CuPt-ordered In0.5Al0.5P in R3m, rhombohedral by DFT (PBE) → average volume per atom 23.5 Å³ per atom
LiFe2ZnAs2 in Pmma by PET-OMAD-S (machine-learned potential) → average volume per atom 13.8 Å³ per atom
tetragonal K2PtH4 in I4/mmm, tetragonal, -2.4% strain along [100], no Poisson relaxation by DFT (PBEsol) (remark: without LO-TO splitting) → highest Γ-point phonon frequency 2062 cm-1
orthorhombic MgAg2 in Cmcm, orthorhombic, P = 4 GPa by EAM (force field) → frequency of the lowest Γ-point optical mode (negative values denote imaginary frequencies) 73.87 cm-1
triclinic AsNbO4 in P-1, triclinic by TPSS → calculated lowest direct bandgap 2.341 eV
orthorhombic tridymite (SiO2) in C2221, +1.5% uniaxial strain along [100], other dimensions held by Tersoff (force field) → E_strain 0.994 meV/atom, longitudinal stress in uniaxial tension (+) or compression (−) 1.333 GPa
hexagonal ErFe3Mn3Sn6 in P6mm, hexagonal by DFT (PBE) → cell parameter a 5.437 Å, c 8.968 Å
VFeP2S6 in C2, -1% biaxial strain in the (001) plane by r2SCAN+rVV10 (remark: doubtful: it includes the strain energy of another functional's geometry) → E_strain -0.652 meV/atom
tetragonal TiNbCN in P4/mmm, tetragonal by r2SCAN meta-GGA → formation energy -1.28 eV per atom
tetragonal Sr4MoFe3O12 in P4/mmm, tetragonal, +3% strain along [100], no Poisson relaxation by PET-OMat-S (machine-learned potential) → E_strain 8.256 meV/atom, longitudinal stress in uniaxial tension (+) or compression (−) 6.826 GPa
orthorhombic ordered Zr0.75Ti0.25N in Imma, orthorhombic by LAK (remark: doubtful: it includes the strain energy of another functional's geometry) → formation energy -1.78 eV per atom
AuVO2 in R-3m by DFT-LDA → electronic density of states near the Fermi level (within about 0.2 eV) 0.483 states/eV per atom, average Fermi velocity 2.865 10⁵ m/s, spin polarization near the Fermi level 56.15 %, maximum atom-resolved spin moment 0.852 μB
tetragonal Ba2HfVO6 in P4/mmm, tetragonal by SevenNet-l3i5 (machine-learned potential) → G_Hill 85.76 GPa, E_VRH 216.6 GPa, elastic tensor component C11 250.3 GPa, elastic tensor component C12 102.6 GPa, elastic tensor component C13 91.74 GPa, elastic tensor component C33 298.1 GPa
rhombohedral Y2Sc3N5 in R-3m, rhombohedral by SevenNet-l3i5 (machine-learned potential) → average volume per atom 12.8 Å³ per atom
cubic tantalum carbide (TaC) in Fm-3m, cubic, at the lattice parameters of VC by MACE-MPA-0 (machine-learned potential) → G_Hill 396.1 GPa, E_VRH 998.5 GPa, elastic tensor component C11 1528 GPa, elastic tensor component C12 278.2 GPa, elastic tensor component C44 289.4 GPa, Hill-averaged Poisson ratio 0.261; vs measured: unstrained TaC (B1, Fm-3m): shear modulus 220 GPa (300 K); unstrained TaC (face centered cubic, Fm-3m): Poisson's ratio 0.24; unstrained TaC (face-centered cubic, Fm-3m): Young's modulus 537 GPa
hexagonal AgAl in P-6m2, hexagonal, +2.4% strain along [0001], no Poisson relaxation by DFT (PBE) → frequency of the lowest Γ-point optical mode (negative values denote imaginary frequencies) 113.2 cm-1
tetragonal ditungsten boride (W2B) in I4/mcm, tetragonal by SevenNet-l3i5 (machine-learned potential) → average volume per atom 12.5 Å³ per atom; vs measured: volume 12.26 Å³/atom (diffraction)
monoclinic ordered Ge0.2Si0.8 in Cm, monoclinic by WC (remark: doubtful: it includes the strain energy of another functional's geometry) → formation energy 0.01 eV per atom
NaNbO3 in R3m by DFT-LDA → average volume per atom 12.4 Å³ per atom; vs measured: NaNbO3 (Pbcm): volume 11.89 Å³/atom (diffraction)
cubic Ba2TiRuO6 in Fm-3m, cubic by DFT (PBEsol) → B_0 185 GPa
ScTiO3 in R-3c by PW91 → magnetic moment 0.20 μ_B/atom
ZrTiP2Cl2, 2D slab, in-plane ε_xx = ε_yy = +2% by DFT (PBE) (remark: doubtful) → E_vac − E_CBM 5.60 eV
monoclinic ZrTi2PtSi4 in Pm, monoclinic by PET-OMat-S (machine-learned potential) → G_Hill 55.83 GPa, E_VRH 147.4 GPa
cubic Mo4FeSe8 in F-43m, cubic by r2SCAN meta-GGA → magnetic moment 0.45 μ_B/atom